an estimate of Ce³⁺'s light (r2SCAN+U ΔSCF and a learned potential's force constants) run on KYP₂O₇ in Cmcm finished: estimated Stokes shift of Ce³⁺ = 0.14 eV, estimated width of each of Ce³⁺'s two emission bands at 300 K = 158 meV
an estimate of Ce³⁺'s light (PBEsol ΔSCF and a learned potential's force constants) run on Sr₄Ta₂O₉ in P3̄c1 finished: estimated Stokes shift of Ce³⁺ = 0.48 eV, estimated width of each of Ce³⁺'s two emission bands at 300 K = 285 meV
an estimate of Ce³⁺'s light (r2SCAN+U ΔSCF and a learned potential's force constants) run on Ba₂ZnF₆ in I4/mmm finished: estimated Stokes shift of Ce³⁺ = 0.48 eV, estimated width of each of Ce³⁺'s two emission bands at 300 K = 273 meV
an estimate of Ce³⁺'s light (r2SCAN+U ΔSCF and a learned potential's force constants) run on La₃Si₂O₇Cl₃ in P2₁ finished: estimated Stokes shift of Ce³⁺ = 0.51 eV, estimated width of each of Ce³⁺'s two emission bands at 300 K = 282 meV
an estimate of Ce³⁺'s light (PBEsol ΔSCF and a learned potential's force constants) run on zircon-type LuPO₄ in I4₁/amd finished: estimated Stokes shift of Ce³⁺ = 0.08 eV, estimated width of each of Ce³⁺'s two emission bands at 300 K = 128 meV
an estimate of Ce³⁺'s light (r2SCAN+U ΔSCF and a learned potential's force constants) run on Ba₂Cd(BO₃)₂ in C2/m finished: estimated Stokes shift of Ce³⁺ = 0.40 eV, estimated width of each of Ce³⁺'s two emission bands at 300 K = 251 meV
an estimate of Ce³⁺'s light (PBEsol ΔSCF and a learned potential's force constants) run on GdHBrF in R3̄m finished: estimated Stokes shift of Ce³⁺ = 0.37 eV, estimated width of each of Ce³⁺'s two emission bands at 300 K = 303 meV
an estimate of Ce³⁺'s light (r2SCAN+U ΔSCF and a learned potential's force constants) run on BaSiF₆ in R3̄m finished: estimated Stokes shift of Ce³⁺ = 0.45 eV, estimated width of each of Ce³⁺'s two emission bands at 300 K = 259 meV
an estimate of Ce³⁺'s light (r2SCAN+U ΔSCF and a learned potential's force constants) run on tetragonal SrHfO₃ in I4/mcm finished: estimated Stokes shift of Ce³⁺ = 0.23 eV, estimated width of each of Ce³⁺'s two emission bands at 300 K = 190 meV
an estimate of Ce³⁺'s light (PBEsol ΔSCF and a learned potential's force constants) run on perovskite CaHfO₃ finished: estimated Stokes shift of Ce³⁺ = 0.81 eV, estimated width of each of Ce³⁺'s two emission bands at 300 K = 352 meV
an estimate of Ce³⁺'s light (r2SCAN+U ΔSCF and a learned potential's force constants) run on perovskite LaLuO₃ finished: estimated Stokes shift of Ce³⁺ = 0.31 eV, estimated width of each of Ce³⁺'s two emission bands at 300 K = 219 meV
an estimate of Ce³⁺'s light (r2SCAN+U ΔSCF and a learned potential's force constants) run on H-type La₂Si₂O₇ in P1̄ finished: estimated Stokes shift of Ce³⁺ = 0.31 eV, estimated width of each of Ce³⁺'s two emission bands at 300 K = 224 meV
an estimate of Ce³⁺'s light (r2SCAN+U ΔSCF and a learned potential's force constants) run on La₂Mg₂GeO₇ in P4̄2₁m finished: estimated Stokes shift of Ce³⁺ = 0.41 eV, estimated width of each of Ce³⁺'s two emission bands at 300 K = 261 meV
an estimate of Ce³⁺'s light (r2SCAN+U ΔSCF and a learned potential's force constants) run on KLaSiO₄ in Pnma finished: estimated Stokes shift of Ce³⁺ = 0.60 eV, estimated width of each of Ce³⁺'s two emission bands at 300 K = 327 meV
an estimate of Ce³⁺'s light (r2SCAN+U ΔSCF and a learned potential's force constants) run on LuYO₂(O₂) in Cm finished: estimated Stokes shift of Ce³⁺ = 0.43 eV, estimated width of each of Ce³⁺'s two emission bands at 300 K = 304 meV
an estimate of Ce³⁺'s light (r2SCAN+U ΔSCF and a learned potential's force constants) run on BaHI in P4/nmm finished: estimated Stokes shift of Ce³⁺ = 0.57 eV, estimated width of each of Ce³⁺'s two emission bands at 300 K = 334 meV